{"compound": "hafnium oxide Hf4O", "space_group": "Pm-3m, #221", "method": "SCAN+rVV10", "volume per atom [Å³/atom]": 17.5}
{"compound": "barium scandium bismuth oxide Ba2ScBiO6", "space_group": "P4/mmm, #123", "system": "P4/mmm ordering, 67% unlike pairs", "method": "r2SCAN meta-GGA", "volume per atom [Å³/atom]": 14.9}
{"compound": "As4Se2S3", "space_group": "C2/c, #15", "method": "DFT-LDA", "volume per atom [Å³/atom]": 23.1}
{"compound": "lanthanum zirconium oxide La2Zr2O7", "space_group": "C2/m, #12", "system": "ε_biax = -3% in the (001) plane", "method": "HSE06 hybrid DFT", "volume per atom [Å³/atom]": 17.8, "experiment": "unstrained La2Zr2O7 (Fd-3m): volume 14.26 Å³/atom (diffraction)"}
{"compound": "Sc3Ni intermetallic", "space_group": "Cmcm, #63", "system": "ε_biax = -4.5% in the (001) plane", "method": "MACE-MPA-0 (machine-learned potential)", "volume per atom [Å³/atom]": 19.8}
{"compound": "nickel molybdenum fluoride NiMoF6", "space_group": "R-3, #148", "method": "r2SCAN meta-GGA", "volume per atom [Å³/atom]": 12.6}
{"compound": "Mn6FeInO2", "space_group": "Fm-3m", "system": "-2.4% biaxial strain in the (001) plane", "method": "r2SCAN meta-GGA", "volume per atom [Å³/atom]": 13.4}
{"compound": "In2GaTeSe2", "space_group": "Cm, #8", "method": "r²SCAN+D3(BJ)", "volume per atom [Å³/atom]": 29.9}
{"compound": "lanthanum lead iodide La2PbI2", "space_group": "R-3m, #166", "system": "ε_biax = +1% in the (001) plane", "method": "r²SCAN+D3(BJ)", "volume per atom [Å³/atom]": 41.0}
{"compound": "ordered Ga0.75Al0.25P", "space_group": "Cm, #8", "method": "r2SCAN meta-GGA", "volume per atom [Å³/atom]": 20.3}
{"compound": "Y6Sb5S", "space_group": "C2/m, #12", "method": "PET-MAD-S 1.6 (machine-learned potential)", "volume per atom [Å³/atom]": 28.4}
{"compound": "TaWSSe3", "space_group": "P-3m1, #164", "system": "external pressure of 8 GPa", "method": "HSE06+D3(BJ)", "volume per atom [Å³/atom]": 17.5}
{"compound": "NbPt4S6Se4", "space_group": "P3m1, #156", "method": "rev-vdW-DF2", "volume per atom [Å³/atom]": 19.7}
{"compound": "palladium silver sulfide Pd5Ag2S", "space_group": "I4mm, #107", "method": "PET-OMat-S (machine-learned potential)", "volume per atom [Å³/atom]": 16.4}
{"compound": "LaB2C", "space_group": "R-3m", "method": "MACE-MPA-0 (machine-learned potential)", "volume per atom [Å³/atom]": 12.8}
{"compound": "Se", "space_group": "R-3m, #166", "system": "external pressure of 4 GPa", "method": "PET-MAD-S 1.6+D3(BJ) (machine-learned potential)", "volume per atom [Å³/atom]": 22.8, "experiment": "Se (P21/c) at ambient pressure: volume 30.28 Å³/atom (diffraction)"}